Calculated properties

Compound & Symmetry & Method & Remark & Volume [Å³/atom] & lab value \\
\hline
GaSb & - & PBE & - & 30 & - \\
MgZn2Te3 & P3m1 & PET-MAD-S 1.6 (machine-learned potential) & - & 30 & - \\
orthorhombic CuSbS$_2$ & No. 31 & PET-MAD-S 1.6 (machine-learned potential) & doubtful: it relaxed to a cell whose proportions differ from the given one's by over 8% & 23 & CuSbS2 (Pnma): volume 20.69 Å³/atom (diffraction) \\
rhombohedral Ga$_3$AlIn$_4$O$_{12}$ & No. 146 & PBE & - & 11 & - \\
rhombohedral AgK$_3$H$_2$N$_2$ & No. 160 & PBE & - & 19 & - \\
tetragonal ZnMgRb$_2$F$_6$ & No. 123 & PBE+D4 & - & 14 & - \\
rhombohedral PtPdF$_6$ & No. 148 & PET-MAD-S 1.6 (machine-learned potential) & - & 14 & volume 13.11 Å³/atom (diffraction) \\
orthorhombic Fe$_3$MnB$_2$ & No. 42 & PET-OMat-S (machine-learned potential) & - & 9 & - \\
tetragonal SnCuAg & No. 139 & SevenNet-0 (machine-learned potential) & - & 19 & - \\
orthorhombic NiPdB & No. 31 & PBE & - & 11 & - \\
rhombohedral ZnBe & No. 166 & MACE-MPA-0 (machine-learned potential) & - & 11 & - \\
W & - & revPBE & - & 16 & volume 15.85 Å³/atom (diffraction) \\
orthorhombic AlIn$_2$AsSb$_2$ & No. 44 & LDA & - & 30 & - \\
rhombohedral BiNaSSe & No. 160 & PBEsol & - & 25 & - \\
Be2Zn2Se3Te & Pmm2 & r2SCAN+D3(BJ) & - & 21 & - \\
zinc-blende HfC & - & PET-OMat-S (machine-learned potential) & - & 16 & - \\
CdHgTe2 & R3m & LDA & - & 33 & - \\
orthorhombic NiPdGe$_2$ & No. 31 & PBE & - & 16 & - \\
monoclinic AlScO$_3$ & No. 12 & PBE & - & 11 & AlScO3 (Pnma): volume 9.30 Å³/atom (diffraction) \\
TiNi3-type Pd$_3$Th & - & MACE-MPA-0 (machine-learned potential) & - & 19 & - \\
SrCaTi2O6 & Fm-3m & rigid-ion Morse (force field) & - & 12 & - \\
monoclinic ordered Al$_{0.25}$Ga$_{0.75}$As & No. 8 & GFN1-xTB (tight binding) & - & 23 & - \\